| formula | space group | system | theory | remark | result | measured |
|---|---|---|---|---|---|---|
| AgCo$_{2}$Ru(11$\bar{2}$0) slab | P3m1 | 6.6 Å thick film | DFT-r2SCAN | - | work function 4.36 eV | - |
| Al$_{3}$CuRu(110) slab | I4mm | 6.6 Å thick film | DFT-PBEsol | - | surface energy 1.44 J/m² | - |
| InY$_{2}$N | Cmcm | - | DFT-PBEsol | - | volume 19.8 Å³ per atom | - |
| Cu$_{2}$MgBa | R$\bar{3}$m | Ga$_\text{Mg}$, 1 out of 8 | DFT-PBEsol | - | substitution energy -0.63 eV | - |
| SnAl$_{3}$Ga$_{2}$Ba$_{5}$ | P$\bar{6}$m2 | Cd$_\text{Ga}$, x_Cd = 12.5% | HSE12 | doubtful | density of states within about 0.4 eV of the Fermi level 0.221 states/eV per atom | - |
| ordered Ti$_{5}$Ge$_{1.5}$Si$_{1.5}$ | Amm2 | neutral Ge$_\text{Ti}$ (next to 3 Ge, 3 Si and 2 Ti), cell size N$_{atoms}$ = 32 | DFT-r2SCAN | - | mean outward shift of the defect site's first shell of neighbours 0.025 Å; largest shift of a host atom 0.092 Å | - |
| CoRu$_{5}$MoW | Amm2 | neutral W$_\text{Mo}$, cell size N$_{atoms}$ = 32 | HSEsol | - | density of states within about 0.4 eV of the Fermi level 0.608 states/eV per atom | - |
| Cu$_{3}$Au | I4/mmm | - | DFT-HSE06 | doubtful: it includes the strain energy of another functional's geometry | formation energy -0.06 eV per atom | Cu3Au (Pm-3m): formation enthalpy -28.45 kJ/mol (quoted from Orr) |
| In$_{3}$ZnBa | I4mm | neutral V$_\text{Ba}$, 25-atom supercell, referenced to the pure elements | DFT-HSE06 | doubtful: it includes the strain energy of another functional's geometry | formation energy 3.30 eV | - |
| Nb3CoRh2 | C2/m | - | DFT-r2SCAN | - | density of states within about 0.4 eV of the Fermi level 0.956 states/eV per atom; energy of mixing from NbRh and NbCo in the P2/m structure 22.67 meV/atom | - |
| wolframite indium niobate | - | Cd$_\text{In}$, 1 out of 4 | r²SCAN+D3(BJ)-ATM | - | substitution energy 3.44 eV | - |
| Al$_{2}$Ga$_{3}$N$_{4}$P | Cm | Mg$_\text{Al}$ (site 1 of 2), 1 out of 6 | DFT-PBEsol | doubtful | net spin moment of the cell 0.110 μB; largest spin moment on one atom 0.021 μB | - |
| Cu2HgSiS4 | Pmn21 | Nb substituting for Si, 1 in 4 | DFT-PBEsol | - | substitution energy 0.34 eV | - |
| Y2HfRh2 | P4/mbm | (100) surface, 10.4 Å film | DFT-r2SCAN | - | density of states within about 0.2 eV of the Fermi level 0.929 states/eV per atom | - |
| Mo$_{2}$WNb$_{3}$(010) slab | Cm | 6.4 Å thick film | optB88-vdW | - | work function 4.14 eV | - |
| NiCoMoSi$_{3}$ | Pm | - | SCAN+rVV10 | doubtful: it includes the strain energy of another functional's geometry | formation energy -0.28 eV per atom | - |